Simulation summary

In experiments on undoped AgGaO2 (R-3m), the optical gap is 2.4 eV (powder, optical onset). Within HSEsol, an Al_{Ag} center in delafossite silver gallium oxide (R-3m) (1 in every 7 substituted) is found to have a calculated width of the largest electronic gap close to EF of 1.008 eV and a calculated HOMO-LUMO gap of 1.008 eV.

Within AM05, La5InSe4 (110) (I4/m) (13.7 Å thick layer) (remark: doubtful: it includes the strain energy of another functional's geometry) is found to have a surface formation energy of 0.75 J/m2.

Within r2SCAN, a neutral V_{Co} center (next to 3 Ag, 6 Co and 3 Cu) in Co2Ag2Cu (R3m) (pure-element reservoirs, 35-atom supercell) is found to have an energy of formation of 1.00 eV.

RhPt2Al3 (110) (P4/mmm) (8.2 Å thick layer) was studied in PET-OMAD-S (machine-learned potential), where its surface formation energy equals 1.48 J/m2.

Mo2CSi (P-6m2) was studied in PBEsol, where its elastic stiffness coefficient c13 equals 187.5 GPa, its elastic stiffness coefficient c33 equals 539.3 GPa, its elastic stiffness coefficient c44 equals 212.2 GPa, its Poisson's ratio (Hill) equals 0.257, its polycrystalline longitudinal elastic wave velocity vl equals 7.878 km s⁻¹ and its polycrystalline transverse sound velocity equals 4.503 km s⁻¹.

Within HSE06, a Ga_{Sn} center in Be2Sn2P3As (C2) (1 in every 8 substituted) (remark: doubtful: it includes the strain energy of another functional's geometry) is found to have an energy of substitution of 0.23 eV.

The (110) surface of Ba2Mg3Pt2 (C2/m) (12.0 Å film) was studied in r2SCAN, where its surface formation energy equals 0.79 J/m2.

In experiments on InGa3N4 (alloy, P63mc), the band gap is 2.55 eV (film, 105 nm, 295 K, optical transmission). Within HSE06, an O_{N} center (next to 2 Ga and 2 In) in InGa3N4 (Pmm2) (1 in every 16 substituted) is found to have a calculated width of the largest electronic gap close to EF of 1.777 eV and a calculated HOMO-LUMO gap of 0.000 eV.

Within PBEsol, the (110) surface of Ba3Ga4Si2 (C2/m) (8.1 Å film) is found to have a vacuum work function of 3.31 eV.

Within LDA, BeZn3S4 (100) (I-42m) (7.8 Å thick layer) is found to have an electron affinity of 5.43 eV.

Within WC, a neutral Te_{Se} center in a sheet of Te2As2Se (supercell of 60 atoms) is found to have an E_vac − E_VBM of 4.80 eV.

Within PBEsol, HfZr2Ga2 (100) (P4/mbm) (7.2 Å thick layer) is found to have a vacuum work function of 3.79 eV.

Within PBEsol, a neutral B_{Ni} center in nickel monoboride (C2/c) (32-atom host supercell, B-rich regime) is found to have an energy of formation of 1.60 eV.

An Au_{Ir} center (next to 8 Ir and 4 Ru) in RuIr3 (P4/mmm) (1 in every 24 substituted) was studied in PBEsol, where its energy of substitution equals 1.32 eV.

Within r2SCAN, a neutral V_{Ti} center (site 2 of 3) in Ti3Mo2Al2C3 (R3m) (pure-element reservoirs, 40-atom supercell) is found to have an energy of formation of 5.24 eV.

Within MS-B86bl, a Re_{Sr} center in strontium stannate (Imma) (1 in every 8 substituted) (remark: doubtful: it includes the strain energy of another functional's geometry) is found to have an energy of substitution of 9.31 eV.

Within r²SCAN+rVV10, V3Cr5 (110) (P4/mmm) (10.1 Å thick layer) is found to have a density of electronic states g(E) within roughly 0.2 eV on either side of the Fermi level of 0.845 states/eV per atom.

Within optB88-vdW, a sheet of SnPt3S4Se4 (Cm) (2 layers) (remark: doubtful) is found to have an E_vac − E_VBM of 5.92 eV.

Within HSE06, TaNbO5 (C2) is found to have an a-axis lattice constant of 12.78 Å, a length of lattice vector b of 4.879 Å and a c of 5.553 Å.

Within HSE06, InAu2Sb (110) (P4/mmm) (5.6 Å thick layer) (remark: doubtful) is found to have a density of electronic states g(E) within roughly 0.2 eV on either side of the Fermi level of 0.374 states/eV per atom.

Within PBEsol, a Pt_{Cu} center (next to 6 Ag and 6 Cu) in Ag2Cu7 (R-3) (1 in every 28 substituted) is found to have a density of electronic states g(E) within roughly 0.4 eV on either side of the Fermi level of 0.302 states/eV per atom.

Within HISS+SOC, Sr4BiTe2Br (100) (I4/mmm) (6.6 Å thick layer) is found to have an electron affinity of 2.11 eV.

VCo3 (Pm-3m) was studied in BEEF-vdW, where its density of electronic states g(E) within roughly 0.4 eV on either side of the Fermi level equals 1.000 states/eV per atom.

TaRhCoZn (100) (I-4m2) (4.0 Å thick layer) was studied in PBEsol, where its vacuum work function equals 4.75 eV.